First-principles data

Task: estimate the VASP (PBEsol, Makov-Payne) result for complex of a 4-fold coordinated vacancy with neighboring Sn and Ta atoms in HfO2 for Δμ(O) = −1 eV.
Answer: first-electron thermal trap depth below the CBM 2.21 eV, vertical excitation energy of the first trapped electron to the conduction band edge 3.58 eV and effective U -0.535 eV

Task: estimate the PBE result for cubic Pt2K [Fd-3m].
Answer: V/N 20.0 Å³ per atom

Task: estimate the r2SCAN result for Ba2MgGe2 [P4/mbm].
Answer: maximum on-site magnetic moment 0.06 μB, magnetization 0.03 T, Fermi-level spin polarization magnitude 57 % and ferromagnetic stabilization energy relative to the lowest competing magnetic order 26 meV per magnetic atom

Q: What does r2SCAN give for trigonal MgF2 (magnesium fluoride) [P-31m]?
A: The modulus of rigidity is 57 GPa and the E is 144 GPa.
In experiments on MgF2 (rutile, P42/mnm), the shear modulus is 54.31 GPa (single crystal, 298 K, Hill average from single-crystal constants, ultrasonic pulse). In experiments on MgF2 (tetragonal, P42/mnm), the Young's modulus is 138.5 GPa.

Q: What does r2SCAN give for Mn4Al5Bi [P4/nmm]?
A: The magnetic moment is 0.00 μ_B/atom.

Q: What does r2SCAN+D4 give for hexagonal TaS2 (tantalum disulfide) [P6_3mc]?
A: The interlayer sliding barrier is 1.17 meV/Å^2 and the interlayer sliding barrier (at the harder gap if there are two) is 1.17 meV/Å^2.

Q: What does RPBE give for the (131) surface of YCoSi2 [Cmcm]?
A: The H adsorption energy (RPBE) is -0.28 eV, the N adsorption energy (RPBE) is -0.78 eV and the difference in energy of adsorption (H minus N) at the GGA-RPBE level is 0.50 eV.

Task: estimate the VASP (PBEsol, Makov-Payne) result for Ga-doped Y2O3 (isolated dopant, Δμ(O) = −2 eV) (remark: Fermi level 2 eV below the conduction edge).
Answer: formation energy 1.03 eV

Task: estimate the r2SCAN result for the (100) surface of La3ThN4 [Pm-3m].
Answer: surface energy γ 0.69 J/m²

Q: What does r2SCAN+rVV10 give for tetragonal ScSiCl [P4/nmm]?
A: The formation energy is -1.43 eV atom⁻¹.

Q: What does r2SCAN give for cubic Ca4SiN4 [P-43n] (nonmagnetic calculation)?
A: The V/N is 14.0 Å³ per atom.
When Ca4SiN4 (P21/c) is measured, the volume is 15.05 Å³/atom (293 K, diffraction).

Q: What does r2SCAN give for AuCu3-type Pd3Mg?
A: The calculated band-gap energy is 0.00 eV.

Q: What does our DFT code (PBEsol) give for Si: the Si(001) surface with 4 O added, structure a6654f?
A: The energy relative to the starting structure is 0.81 eV.

Q: What does r2SCAN give for DyOs2AlC [Cmcm]?
A: The theoretical density is 12.28 g/cm3 and the total density of states (TDOS) at EF is 0.883 per eV per atom.

Task: estimate the HSE (33% exact exchange) defect energies with mass action result for ZnTe with 10^19.5 lithium dopant atoms per cubic centimetre, synthesized at 1000 °C with the anion share set to 1 (remark: in holes, at the solubility limit).
Answer: common logarithm of the doping limit per cubic centimetre 19.73

Q: What does learned potential, on a structure that it relaxed and DFT didn't give for the (0001) surface of PtIn [P6/mmm]?
A: The energy of adsorption of COOH from a machine-learning force field (MLFF) at the MLFF-relaxed geometry is -0.41 eV, the energy of adsorption of HCOO from a machine-learning force field (MLFF) at the MLFF-relaxed geometry is -0.91 eV and the MLFF-predicted Ead of COOH minus that of HCOO on the MLFF-relaxed structure is 0.50 eV.